Simulation summary

rev-vdW-DF2 run on Fe3CoTe4 (space group P-4m2), -3% biaxial strain in the (001) plane finished: V/N = 20.7 Å³/atom
GGA-PBE run on PbSnMoO6 (space group P312) finished: V/N = 14.9 Å³/atom
MACE-MPA-0 (machine-learned potential) run on ordered Mg0.375Zn0.625O (space group P3m1), P3m1 order with 25% unlike pairs finished: V/N = 12.3 Å³/atom
GGA-PBE run on TiMoGe (space group R3m) finished: V/N = 17.8 Å³/atom
LDA run on MgSnSeTe (space group P4/mmm), +1.5% uniaxial strain along [110] finished: V/N = 26.1 Å³/atom
LDA run on clinopyroxene MgGeO3 (space group C2/c), +2.4% uniaxial strain along [001] finished: V/N = 10.8 Å³/atom; vs experimental value: unstrained MgGeO3 (C2/c): volume = 10.88 Å³/atom (293 K, diffraction)
GGA-PBEsol run on Pb4Zr2Sb2O13 (space group Imm2), at 3 GPa finished: V/N = 14.2 Å³/atom
rigid-ion Morse (force field) run on Ba2SrTi3O9 (space group P4/mmm) finished: V/N = 12.6 Å³/atom